Calculated properties

With HSE06 hybrid DFT, we obtain for Ta at the Zr position (site 2 of 3) in Zr3W3Al2C4 [No. 156] (substituted fraction x = 1/12) (remark: doubtful: it includes the strain energy of another functional's geometry) a ΔE_sub of 0.2 eV.
With r2SCAN meta-GGA, we obtain for Li at the Zr position in scheelite-type ZrSiO4 (substituted fraction x = 1/8) a calculated widest band gap in the vicinity of the Fermi level of 4.348 eV and a calculated occupied-unoccupied gap of 0.071 eV. Measurements on undoped ZrSiO4 (amorphous) find a band gap of 6.0 eV.
Calculations on Zr at the Hf position (site 3 of 3) in Hf3NbMo2N6 [No. 146] (substituted fraction x = 1/12) with r2SCAN+D3(BJ) yield a ΔE_sub of 0.0 eV.
With r2SCAN+D3(BJ), we obtain for the Sc4SnBiN2(11-20) surface [No. 187] (slab thickness = 8.3 Å) a work function φ of 3.5 eV.
Calculations on Rb substituting for Ba in Ba3W2O9 [R-3c] (1 in 6) with optB86b-vdW yield a net μ_spin per cell of 0.999 μB and a maximum site-projected spin moment of 0.524 μB.
With r2SCAN meta-GGA, we obtain for La2Ru2Ir2AsP3 [No. 5] an avg. distance from As to its 4 NNs of 2.461 Å and an avg. distance from P to its 4 NNs of 2.327 Å.
Calculations on a sheet of ZrPtSSe3 [Pm] (3 layers) with rVV10 (remark: doubtful) yield an electron affinity (EA) of 5.0 eV.
With HSE06 hybrid DFT, we obtain for a neutral Ti-on-Hf antisite in a sheet of HfTiSnS6 (36-atom cell, chemical potentials of the pure elements) (remark: doubtful: it includes the strain energy of another functional's geometry) an energy of formation of 1.0 eV.
With HSE06 hybrid DFT, we obtain for a neutral Ir monovacancy (next to 8 Ir and 5 Si) in Ir3CoSi2 [No. 26] (supercell size: 24 atoms) a N(E) within ~0.4 eV of EF of 0.296 states/eV per atom, a spin polarisation near the Fermi level of 8.51 %, a net μ_spin per cell of 7.501 μB and a maximum site-projected spin moment of 2.173 μB.
Calculations on a neutral Co-on-Pt antisite (next to 4 Fe, 4 Ni and 4 Pt) in Fe4Co2Pt5Ni5 [No. 38] (supercell size: 32 atoms) with r2SCAN meta-GGA yield a N(E) within ~0.4 eV of EF of 0.546 states/eV per atom, a spin polarisation near the Fermi level of -42.20 %, a net μ_spin per cell of 44.88 μB and a maximum site-projected spin moment of 3.308 μB.
Calculations on the TiIrZnGa(110) surface [No. 216] (slab thickness = 6.5 Å) with DFT (PBEsol) yield a work function φ of 4.5 eV.
With GW (G0W0@r2SCAN), we obtain for the LaSe2(100) surface [No. 71] (slab thickness = 4.3 Å) a calculated band gap of 3.9 eV. Measurements on LaSe2 (P21/c) find a band gap of 1.06 eV (film, optical transmission).
With DFT (PBEsol), we obtain for Fe substituting for Co in Heusler TiCo2Al [Fm-3m] (1 in 16) a ΔE_sub of 0.1 eV.
With HISS, we obtain for the Ca8Rh(111) surface [No. 225] (slab thickness = 6.4 Å) a calculated band gap of 0.0 eV.
With SOGGA11, we obtain for a neutral Mo monovacancy (next to 2 Mo, 2 Nb and 4 Ti) in Ti2NbMo5 [No. 139] (32-atom cell, chemical potentials of the pure elements) (remark: doubtful: it includes the strain energy of another functional's geometry) an energy of formation of 2.0 eV.
Calculations on FeCo4Ni2 [No. 8] with DFT-LDA yield a N(E) within ~0.4 eV of EF of 1.355 states/eV per atom, a spin polarisation near the Fermi level of -37.27 % and a maximum site-projected spin moment of 2.106 μB.
Calculations on the V8Ru(101) surface [No. 139] (slab thickness = 5.6 Å) with HSE06 hybrid DFT yield a N(E) within ~0.2 eV of EF of 0.902 states/eV per atom.
Calculations on the Ca2CdSb2(010) surface [No. 62] (slab thickness = 9.2 Å) with SG4 yield an ionization energy of 3.9 eV.
With r2SCAN meta-GGA, we obtain for La5NO2SeS3 [Cm] a hole effective mass (harmonic mean over directions) of 1.984 mₑ and a mixing energy relative to La5NO2S4 and La5NO2Se4 in the C2/m structure of 6.523 meV per atom.
With DFT (PBEsol), we obtain for Ag2HgGeSSe3 [No. 8] (remark: without LO-TO splitting) a highest Γ-point phonon frequency of 339 cm⁻¹.
Calculations on Sr3Au2 [No. 148] with r2SCAN+SOC yield a N(E) within ~0.4 eV of EF of 0.647 states/eV per atom.
Calculations on ScBiS3 [No. 11] with DFT (PBEsol) yield a cell volume per atom of 25 Å³/atom.
Calculations on Ba3SrCa2 [P4/mmm] with PET-OMat-S (machine-learned potential) yield a lowest q = 0 optical phonon frequency ν_opt (minus sign if imaginary) of 41.86 cm⁻¹.
With r2SCAN+rVV10, we obtain for Fe at the Al position in zinc-blende AlAs (substituted fraction x = 1/27) a net μ_spin per cell of 5 μB and a maximum site-projected spin moment of 3.560 μB.
Calculations on the Ti2Sn(001) surface [No. 139] (slab thickness = 9.0 Å) with DFT (PBEsol) yield a work function φ of 3.6 eV.
With HSE03, we obtain for Fe substituting for Pt in L12 TiPt3 [Pm-3m] (1 in 24) (remark: doubtful) a net μ_spin per cell of 1.322 μB.
With PET-MAD-S 1.6 (machine-learned potential), we obtain for the MgYSc(001) surface [No. 129] (slab thickness = 13.8 Å) a surface energy σ of 1.3 J/m2.
With r2SCAN meta-GGA, we obtain for a neutral Si monovacancy (site 6 of 7) in ordered Ge0.125Si0.875 [No. 31] (supercell size: 32 atoms) a calculated occupied-unoccupied gap of 0.000 eV.
With DFT (PBEsol), we obtain for Ba4PtAg2 [C2/m] a lowest q = 0 optical phonon frequency ν_opt (minus sign if imaginary) of 45.01 cm⁻¹.
Calculations on Mg at the Mo position in WC-type MoN (substituted fraction x = 1/27) with r2SCAN meta-GGA yield a N(E) within ~0.4 eV of EF of 0.517 states/eV per atom.
Calculations on In at the Zn position in Cd2Zn2S3Se [No. 38] (substituted fraction x = 1/8) with PET-OMAD-S (machine-learned potential) yield a ΔE_sub of 0.9 eV.
Calculations on a neutral S-on-Pd antisite in PdAgS4 [P2/c] (24-atom cell) with WC (remark: doubtful: the cell's symmetry or starting geometry may have kept it from a lower structure) yield a N(E) within ~0.4 eV of EF of 0.488 states/eV per atom.